Sc2Ga2InN5 (space group Immm) by optB88-vdW → calculated band gap Eg 1.2 eV
In7As2Sb5 (space group R3m), +1.5% uniaxial deformation along [11-20] by PBEsol → calculated band gap Eg 0.0 eV
Cs2Se (space group Fm-3m), in the Cs2S lattice by CAM-B3LYP → calculated band gap Eg 5.3 eV
TiGe2O6 (space group P-31m) by r2SCANh → calculated band gap Eg 3.4 eV
ZrCd2 (space group Fddd), in the ZrSn2 lattice by SCAN → calculated band gap Eg 0.0 eV
Sn6Si3Ge (space group R3m), external pressure of 6 GPa by PBEsol → calculated band gap Eg 0.0 eV
ScInN2 (space group R-3m), external pressure of 2 GPa by LDA → calculated band gap Eg 1.8 eV
LiNO3 (space group R-3c) by HSE06 → calculated band gap Eg 5.2 eV
YMoC2 (space group P6_3/mmc), in the ScMoC2 lattice by HSE12+SOC → calculated band gap Eg 0.0 eV
Ti2Si3C5 (space group Imm2) by HSE06 → calculated band gap Eg 1.6 eV
GaAl2Sb3 (space group P3m1) by HSE06 → calculated band gap Eg 1.2 eV
InGaS2Te (space group Cc) by r2SCAN → calculated band gap Eg 2.1 eV
NaLiBe2Sb2 (space group P-3m1), +3.6% uniaxial deformation along [11-20] by AM05 → calculated band gap Eg 0.5 eV
SrAg2Ga (space group R-3m), -1.6% uniaxial deformation along [1-100] by BLYP → calculated band gap Eg 0.0 eV
Rb4HCl2Br (space group P2/m) by PBEsol → calculated band gap Eg 3.5 eV
MnZn3Te4 (space group P-42m) by LDA → calculated band gap Eg 1.2 eV
Ta2Nb3C2N3 (space group P-6m2) by r2SCAN+D3(BJ) → calculated band gap Eg 0.0 eV
2H-WSe2 by HISS → calculated band gap Eg 1.6 eV [measured: band gap 1.35 eV (295 K, optical absorption and photoresponse)]
SiGe (space group P-3m1) by HSE06 → calculated band gap Eg 0.8 eV [measured: Si0.5Ge0.5 (alloy, amorphous): optical gap 1.45 eV (film, hydrogenated a-Si,Ge:H, about 50 at.% Ge, glow discharge, Tauc plot)]
AuSn (space group Fm-3m) by HSE06 → calculated band gap Eg 0.0 eV [measured: AuSn (B8_1, P63/mmc): band gap 0 eV (a metal, no gap)]
YWO4 (space group Cmmm), -3% (001) biaxial strain, out-of-plane dimension fixed by LAK → calculated band gap Eg 0.0 eV
ZrPtAg2 (space group Cmcm) by HISS → calculated band gap Eg 0.0 eV
HfO2 (space group Pca2_1), (001)-plane biaxial strain: -1% by HSE06 → calculated band gap Eg 6.0 eV [measured: unstrained HfO2 (monoclinic, P21/c): band gap 5.7 eV]
In3NAsSb (space group P3m1), -0.5% uniaxial strain along [1-100] by HSE06 → calculated band gap Eg 0.0 eV